Simulation summary

trigonal SrCuO6I in P312, +0.75% uniaxial deformation along [1-100] by GGA-PBEsol → maximum local spin moment 0.913 Bohr magnetons, E_strain 0.309 meV/atom, longitudinal stress in uniaxial tension (+) or compression (−) 0.973 GPa
orthorhombic ordered SrZn2Al0.5Ga0.5Ge in Amm2 by PET-OMat-S (machine-learned potential) → Hill-averaged shear modulus GH 34.61 GPa, Young's modulus E in the Hill approximation 84.73 GPa, highest zone-center phonon frequency of the computed cell 299.4 1/cm, energy of mixing ΔE_mix (reference states: SrZn2GaGe and SrZn2AlGe, both in space group I4mm) 0.811 meV/atom, νH 0.224, polycrystalline longitudinal elastic wave velocity vl 4.250 km s⁻¹
orthorhombic In4NP2As in Amm2 by GGA-PBEsol → compression modulus 70 GPa
monoclinic Li5CuO4 in C2/m by HSE06 → unit-cell edge length a 4.604 Å, lattice parameter b 9.147 Å, c 4.589 Å, ρ_calc 2.886 g cm⁻³, average nearest-neighbor distance 1.883 Å, conventional unit-cell parameter β 105.0 deg
monoclinic GaAl2N2P in Cm by B3LYP → calculated electronic band gap 1.7 eV
HfNbPtS6 in P3m1, on the lattice of HfTiPtS6 by LDA → density of states within about 0.2 eV of the Fermi energy 0.307 states/eV per atom
rhombohedral ordered Mg0.5Hg0.5Se in R3m by GAM → calculated electronic band gap 0.3 eV
rhombohedral KTaO3 in R-3 by HSE06 → formation energy -2.7 eV atom⁻¹; vs experiment: KTaO3 (perovskite, Pm-3m): formation enthalpy = -1408 kJ/mol (powder, calorimetry)
rhombohedral Y6NbO12 in R-3 by HISS → V/N 13 Å^3/atom
monoclinic VW2CN2 in C2, P = 5 GPa by HSE06 → calculated electronic band gap 0.0 eV
orthorhombic Ca2CuO3 in Immm, under biaxial strain of +2% in the (100) plane, other dimensions fixed by PBEsol+DMFT → max. long-lived d moment (PM state) 0.771 Bohr magnetons, largest instantaneous d-shell moment m_inst 0.913 Bohr magnetons
cubic IrRhZnAl in F-43m, under biaxial strain of -2.4% in the (110) plane, other dimensions fixed by r²SCAN → density of states within about 0.2 eV of the Fermi energy 0.224 states/eV per atom, Fermi velocity averaged over the Fermi surface 10.01 10⁵ m/s, E_strain 27.61 meV/atom, average in-plane stress (σxx + σyy)/2 (tensile > 0) -14.78 GPa
orthorhombic TaMoB2 in Amm2 by r²SCAN → formation energy -0.7 eV atom⁻¹
Heusler GdPd2In, biaxially strained by +2% in the (001) plane by r²SCAN → V/N 20 Å^3/atom; vs experiment: unstrained GdPd2In (Fm-3m): volume = 19.27 Å³/atom (diffraction)
hexagonal perovskite BaNiO3, biaxially strained by +1% in the (0001) plane by GGA-PBEsol → minimum optical phonon frequency ω_min at the Γ point (imaginary modes negative) -27.68 1/cm
tetragonal Mn2FeZn in P4/mmm by HISS (remark: doubtful: it relaxed to a cell whose proportions differ from the given one's by over 8%) → calculated electronic band gap 0.0 eV
orthorhombic Ge2N2O in Cmc21, +2% uniaxial deformation along [010], cell otherwise fixed by r²SCAN → average nearest-neighbor distance 1.785 Å, minimum distance from N to its nearest neighbors 1.824 Å, longest N–X distance (X = first-shell neighbor) 1.840 Å
cubic HfAg3S4 in P-43m by PBEsol+SOC → density of states within about 0.2 eV of the Fermi energy 0.793 states/eV per atom
Ir2In2B in Immm, at 4.5 GPa by r²SCAN → minimum optical phonon frequency ω_min at the Γ point (imaginary modes negative) 80.30 1/cm
tetragonal Ba3VSe5 in I4/mcm by MACE-MPA-0+D3(BJ) (machine-learned potential) → formation energy -1.6 eV atom⁻¹
tetragonal TaZnGaSi in I-4m2 by HSE06 → formation energy -0.2 eV atom⁻¹
ZrNi2B2 in I4/mmm by rMS-RPBEl → V/N 10 Å^3/atom
rhombohedral SrSnSe2 in R-3m by r2SCAN0 → calculated electronic band gap 2.4 eV
tetragonal Cs2Na2OIBr in I4mm by MACE-MPA-0 (machine-learned potential) → C44 0.66 GPa, νH 0.350
orthorhombic ordered Ga0.75Al0.25P0.5Sb0.5 in Amm2 by r²SCAN → V/N 24 Å^3/atom
tetragonal Au5Ni in P4/mmm by MACE-MPA-0 (machine-learned potential) → compression modulus 139 GPa
monoclinic MgGeO3 in P21/m, biaxially strained by +1.2% in the (001) plane by HSE06+D3 → longest O–X distance (X = first-shell neighbor) 1.782 Å, perpendicular strain ε⊥ along the (001) normal -1.367 %
3C-SiC, +2.25% [110]/[001] shear strain by LAK → E_strain 4.125 meV/atom, shearing stress (τ) 5.996 GPa
rhombohedral GaSb3STe5 in R3m by optB88-vdW → density of states within about 0.2 eV of the Fermi energy 0.138 states/eV per atom
1T-PtSe2 in P-3m1 by r2SCAN+D3(BJ) → density of states within about 0.4 eV of the Fermi energy 0.189 states/eV per atom, highest zone-center phonon frequency of the computed cell 228.5 1/cm
hexagonal TiZr2 in P6/mmm by HSE06 → formation energy 0.1 eV atom⁻¹
CsOsF6 in R-3m by r2SCAN+rVV10 → magnetization M 0.4 μB per atom